formula	symmetry	system	theory	remark	result	experiment
ZrTiSi2	Pmn21, orthorhombic	-	DFT (PBEsol)	-	cell length a 3.700 angstrom; unit-cell parameter b 6.697 angstrom; unit-cell edge length c 5.141 angstrom; theoretical density 5.090 g/cm^3; ⟨dNN⟩ 2.525 angstrom; shortest interatomic distance d_min 2.426 angstrom	-
In4P2AsSb	Cm	Se substituting for As (site 2 of 2), 1 in 4	DFT (r2SCAN)	-	cell length a 28.33 angstrom; unit-cell parameter b 4.350 angstrom; unit-cell edge length c 7.543 angstrom; average bond length at the dopant site (4 nearest neighbors) 2.775 angstrom; volumetric strain based on volume per atom 1.219 %	-
SrAl4O7	C2/c, monoclinic	-	DFT (r2SCAN)	-	cell length a 13.06 angstrom; unit-cell parameter b 9.030 angstrom; unit-cell edge length c 5.549 angstrom	a = 13.039, b = 9.011, c = 5.536 Å (crystal structure refinement, on the paper's own axes)
Ba2GeSe4	P21/m, monoclinic	Fe on the Ge site, 1 out of 4	DFT (r2SCAN)	-	cell length a 7.138 angstrom; unit-cell parameter b 6.981 angstrom; unit-cell edge length c 9.233 angstrom; average bond length at the dopant site (4 nearest neighbors) 2.332 angstrom; volumetric strain based on volume per atom -1.291 %	-
MgP4	P21/c, monoclinic	-	hybrid DFT (HSE06)	-	cell length a 5.168 angstrom; unit-cell parameter b 5.088 angstrom; unit-cell edge length c 7.539 angstrom	a = 5.144, b = 5.085, c = 7.526 Å (on the paper's own axes)
Ta2Rh2In	I4/mmm	-	DFT (r2SCAN)	-	cell length a 3.136 angstrom; unit-cell edge length c 17.16 angstrom; theoretical density 13.43 g/cm^3; ⟨dNN⟩ 2.717 angstrom; shortest interatomic distance d_min 2.669 angstrom	-
rock-salt YN	Fm-3m	C substituting for N, 1 in 16	DFT (r2SCAN)	-	cell length a 4.908 angstrom; average bond length at the dopant site (6 nearest neighbors) 2.479 angstrom; volumetric strain based on volume per atom 0.742 %	-
Rb2KPdF6	I4/m, tetragonal	-	DFT (r2SCAN)	-	cell length a 6.158 angstrom; unit-cell edge length c 9.450 angstrom	-
Zr3Zn4Se	I4/mcm, tetragonal	P on the Se site, 1 out of 4	DFT (r2SCAN)	-	cell length a 7.366 angstrom; unit-cell edge length c 10.27 angstrom; average bond length at the dopant site (6 nearest neighbors) 2.639 angstrom; volumetric strain based on volume per atom -0.780 %	-
L12 AuCu3	Pm-3m	-	DFT (r2SCAN)	-	cell length a 3.734 angstrom	a = 3.749 Å (simple cubic, cP4)
CaZr2TeO8	Cmmm, orthorhombic	P on the O site (next to 1 Ca, 1 O and 2 Zr), x_P = 6.25%	DFT (r2SCAN)	-	cell length a 6.698 angstrom; unit-cell parameter b 6.863 angstrom; unit-cell edge length c 6.806 angstrom; average bond length at the dopant site (4 nearest neighbors) 2.775 angstrom; volumetric strain based on volume per atom 1.548 %	-
Ba2WO5	Pnma, orthorhombic	Sc on the W site, 1 out of 4	hybrid DFT (HSE06)	-	cell length a 7.590 angstrom; unit-cell parameter b 5.744 angstrom; unit-cell edge length c 11.50 angstrom; average bond length at the dopant site (6 nearest neighbors) 2.061 angstrom; volumetric strain based on volume per atom 2.003 %	-
RuCuSn4	Fmmm	Cd substituting for Sn, 1 in 16	DFT (r2SCAN)	-	cell length a 9.287 angstrom; unit-cell parameter b 9.370 angstrom; unit-cell edge length c 11.08 angstrom; average bond length at the dopant site (13 nearest neighbors) 3.152 angstrom; volumetric strain based on volume per atom -0.347 %	-
RbMg4Bi3	P4/mmm, tetragonal	Sr on the Rb site, 1 out of 4	DFT (r2SCAN)	-	cell length a 4.781 angstrom; unit-cell edge length c 11.19 angstrom; average bond length at the dopant site (20 nearest neighbors) 4.298 angstrom; volumetric strain based on volume per atom -2.818 %	-
Ti2Sn	P63/mmc, hexagonal	W on the Ti site (11-fold site), 1 out of 24	DFT (r2SCAN)	-	cell length a 4.734 angstrom; unit-cell edge length c 5.614 angstrom; average bond length at the dopant site (11 nearest neighbors) 2.912 angstrom; volumetric strain based on volume per atom -0.150 %	-
Mg2IrZn2	C2/c, monoclinic	-	DFT (r2SCAN)	-	cell length a 9.695 angstrom; unit-cell parameter b 4.848 angstrom; unit-cell edge length c 7.048 angstrom; theoretical density 7.951 g/cm^3; ⟨dNN⟩ 2.648 angstrom; conventional unit cell angle β 110.4 °	-
Ba2LaRuO6	P-1, triclinic	Si on the Ru site, 1 out of 4	DFT (r2SCAN)	not the ground state	cell length a 6.000 angstrom; unit-cell parameter b 5.998 angstrom; unit-cell edge length c 6.001 angstrom; average bond length at the dopant site (6 nearest neighbors) 1.850 angstrom; volumetric strain based on volume per atom -2.200 %	-
Cs2Bi2O5	P1, triclinic	N on the O site (site 5 of 5), x_N = 20%	DFT (PBEsol)	-	cell length a 6.025 angstrom; unit-cell parameter b 6.282 angstrom; unit-cell edge length c 7.271 angstrom; average bond length at the dopant site (2 nearest neighbors) 2.148 angstrom; volumetric strain based on volume per atom 1.224 %	-
HoOH	F-43m	-	DFT (PBEsol)	-	cell length a 5.213 angstrom	a = 5.276 Å (powder diffraction)
ScZrSnC	P-6m2, hexagonal	-	DFT (r2SCAN)	-	cell length a 3.373 angstrom; unit-cell edge length c 14.72 angstrom; theoretical density 6.112 g/cm^3; ⟨dNN⟩ 2.506 angstrom; shortest interatomic distance d_min 2.289 angstrom	-
KNaCdSnS4	I-4, tetragonal	-	hybrid DFT (HSE06)	-	cell length a 6.954 angstrom; unit-cell edge length c 9.070 angstrom; theoretical density 3.191 g/cm^3; ⟨dNN⟩ 2.565 angstrom; shortest interatomic distance d_min 2.392 angstrom	-
Cu3VS4	I-42m	-	DFT (r2SCAN)	-	cell length a 5.239 angstrom; unit-cell edge length c 10.33 angstrom	-
CaLa3In12	P4/mmm, tetragonal	-	DFT (r2SCAN)	-	cell length a 4.753 angstrom; unit-cell edge length c 18.98 angstrom	-
CaBe2Ge2-type CeNi2As2	-	-	DFT (r2SCAN)	-	cell length a 4.216 angstrom; unit-cell edge length c 9.171 angstrom; theoretical density 8.301 g/cm^3; ⟨dNN⟩ 2.510 angstrom; shortest interatomic distance d_min 2.350 angstrom	-